First-principles data

crystal; space group; case; functional; remark; WF [eV]; measured
InAuSe2; No. 160; two-dimensional (2D) nanosheet, 2 layers; DFT (LDA); doubtful; 4.78; -
WMo3N2; Imm2; (100) surface, 8.4 Å film; r2SCAN+rVV10; -; 4.08; -
α-Bi (0001); -; 15.5 Å film; WC; -; 3.92; Bi (α-As type, R-3m): work function = 4.3 eV
rocksalt InN (001); -; 11.6 Å film; DFT-PBEsol; doubtful; 4.31; -
NbSe2; No. 166; two-dimensional (2D) nanosheet, 2 layers; PBE+D3(BJ); -; 4.99; NbSe2 (P63/mmc): work function = 5.9 eV
PtIrSi2 (010); No. 11; 7.2 Å film; DFT (r2SCAN); -; 4.92; -
galena (PbS); No. 225; (110) face, 10.4 Å film; DFT-PBEsol; doubtful; 4.34; PbS (Fm-3m): work function = 4.8 eV
WO2; -; substitutional P on the O site in a sheet, 12.5% P; DFT-PBEsol; doubtful; 6.71; -
PtCdPb; -; (110) film, about 9 Å thick; revPBE; -; 4.02; -
TaWO4; Cmmm; (100) surface, 10.5 Å film; DFT-PBEsol; -; 4.32; -
NaTl-type LiCd; Fd-3m; (111) surface, 3.8 Å film; rSCAN; -; 3.68; -
NbSn2S4Se2; Cm; sheet, 1 layer; PBE+D3(BJ); doubtful; 5.54; -
CoMoTa2 (110); No. 225; 4.5 Å film; DFT-PBE; -; 4.36; -
ReMo4S10; No. 8; two-dimensional (2D) nanosheet, 2 layers; vdW-DF-cx; -; 4.24; -
Al2SrSi2 (11-20); No. 164; 6.3 Å film; PBE+D4; -; 3.76; -
GaInN2; R-3m; (11-20) surface, 9.5 Å film; PBE+D3; -; 4.71; -
FeB-type TiSi (001); No. 62; 10.0 Å film; DFT-PBE; -; 4.08; -
1T-PtSe2; P-3m1; sheet, 3 layers; r2SCAN+rVV10; -; 4.84; -
Si3C2Ge (100); No. 119; 4.9 Å film; DFT-PBEsol; -; 4.99; -
beta-Sn3N4; P63/m; (0001) surface, 5.2 Å film; DFT-PBE; -; 5.50; -
Mo2WTa2 (010); No. 8; 6.8 Å film; DFT-PBE; -; 4.67; -
K; -; slab cut parallel to the (001) plane, about 8 Å thick; DFT-PBE; -; 2.16; -
CoW (11-20); No. 187; 6.7 Å film; DFT-PBEsol; -; 4.26; -
HfTiTe4; -; sheet; DFT-PBE; -; 4.84; -